Calculated properties

compound, symmetry, system, theory, remark, result, experiment
CoSe, Cmcm, -1% biaxial strain in the (001) plane, PBE, -, "density of states within about 0.4 eV of the Fermi level 0.935 states/eV per atom; largest spin moment on one atom 0.589 μB; energy relative to the unstrained cell 1.553 meV/atom; mean in-plane stress, positive in tension -1.644 GPa", -
epsilon-Ag3Sn, Pmmn, "(001) biaxial strain, ε = -1.2%", PBEsol, -, lattice constant a 4.711 Å; lattice constant b 5.849 Å; lattice constant c 5.226 Å; density 10.20 g/cm³; mean distance to the nearest neighbour 2.903 Å; shortest distance from Sn to its first shell of neighbours 2.916 Å, "Ag3Sn (Pmmn): a = 4.78, b = 5.968, c = 5.184 Å (diffraction, on the paper's own axes); unstrained Ag3Sn (Cu3Ti type (oP8), Pmmn): density 9.93 g/cm³"
YGa3O6, R3, "(0001) biaxial strain, ε = -2%", GFN1-xTB (tight binding), -, volume 9.6 Å³ per atom, -
cubic perovskite SZO, -, -, PBEsol, -, mean electron mass 0.49 electron masses, -
GeSe (germanium monoselenide), -, "atomically thin sheet, +3% equibiaxial in-plane strain", PW91, -, hole mass (harmonic mean over directions) 0.395 m_e, -
MnPtNi6, P4/mmm, -, LDA, -, density of states within about 0.2 eV of the Fermi level 1.698 states/eV per atom; spin polarisation near the Fermi level -31.95 %; largest spin moment on one atom 3.008 μB, -
cubic GeTe, Fm-3m, -, HSE06, -, calculated band gap 0.55 eV, "GeTe (amorphous): optical gap 0.7 eV (298 K, Tauc extrapolation, optical absorption)"
YGaAl2O6, R32, "R3 chemical order, 25% hetero-pairs", MACE-MPA-0 (machine-learned potential), -, volume 10.6 Å³ per atom, -
orthorhombic platinum monogermanide, -, +2% strain applied along the [010] axis, PBEsol, -, "density of states within about 0.2 eV of the Fermi level 0.283 states/eV per atom; energy relative to the unstrained cell 2.276 meV/atom; uniaxial stress, positive in tension 1.964 GPa", -
RuNi2Sn, Fm-3m, -, PBEsol, -, energy of formation 0.06 eV per atom, -
Hg3Zn3S5Se, P3m1, "(0001) biaxial strain, ε = +2%", Stillinger-Weber (force field), -, volume 23.3 Å³ per atom, -
SnGe3O7, C2, -, r2SCAN, -, mean electron mass 0.87 electron masses, -
Ti3PtSi4, Pm, -, PBEsol, -, energy of formation -0.65 eV per atom, -
LaLuAl2O6, I-42m, -, r2SCAN, -, volume 10.4 Å³ per atom, -
ZrNb2N3, P-3m1, -, r2SCAN, -, volume 11.1 Å³ per atom, -
NbPt2Te6, C2/m, -, r²SCAN+rVV10, doubtful: it includes the strain energy of another functional's geometry, energy of formation -0.35 eV per atom, -
cubic lead hafnate, -, -, PBEsol, -, density 10.31 g/cm³; mean distance to the nearest neighbour 2.230 Å; lattice constant a 4.118 Å; mean distance from the Hf site to its 6 nearest neighbours 2.059 Å, -
HfV4C3, P6_3/mmc, -, r2SCAN, -, density of states within about 0.4 eV of the Fermi level 0.668 states/eV per atom, -
Mn2Fe2Nb2O9, P-3c1, -, PBE+U, -, energy of formation -2.27 eV per atom, -
Li2PbHfSe4, Pmm2, -, PBEsol, -, hole mass (harmonic mean over directions) 0.465 m_e, -
GeZrO4, P2_1/c, -, PBE, -, shortest distance from Zr to another atom 2.084 Å, -
ordered In0.25Ga0.75S, P3m1, -, LDA, -, mean electron mass 0.15 electron masses, -
Dy2IrNi, Fm-3m, "+1.5% uniaxial strain along [001], other dimensions held", PBEsol, -, net moment 2.41 μB per atom, -
ordered GaP0.5As0.5, P3m1, "P3m1 chemical order, 33% hetero-pairs", LDA, -, lattice constant a 3.887 Å; lattice constant c 19.03 Å; density 4.908 g/cm³; mean distance to the nearest neighbour 2.361 Å, -
LiLaPbP2, Pmmm, -, PET-MAD-S 1.6 (machine-learned potential), without LO-TO splitting, top optical phonon 332 cm⁻¹, -
HfNbCN, R3m, -, PBE, -, density of states within about 0.2 eV of the Fermi level 0.329 states/eV per atom; mean Fermi velocity 6.727 10⁵ m/s, -
MgHgS2, R3m, -1.5% biaxial strain in the (0001) plane, r2SCAN, -, "energy relative to the unstrained cell 3.504 meV/atom; mean in-plane stress, positive in tension -1.518 GPa", -
GeSc2SeTe3, Imm2, -, PBEsol, -, longest distance from Se to its first shell of neighbours 2.862 Å, -
LiAu2N, P4/mmm, -, MACE-MPA-0 (machine-learned potential), -, lowest optical phonon at the zone centre (negative if imaginary) -112.8 cm⁻¹, -
ordered Zr0.25Ti0.75O2, Pm, -, rigid-ion Morse (force field), -, volume 17.9 Å³ per atom, -
MnFeNi, P3m1, sheared by +5.4% between the [0001] and [1-100] axes, vdW-DF-cx, -, density of states within about 0.2 eV of the Fermi level 1.309 states/eV per atom; mean Fermi velocity 2.754 10⁵ m/s, -
α-Si3N4, P31c, -0.8% biaxial strain in the (10-10) plane, PBE, -, volume 10.6 Å³ per atom, unstrained Si3N4 (P31c): volume 10.49 Å³/atom (diffraction)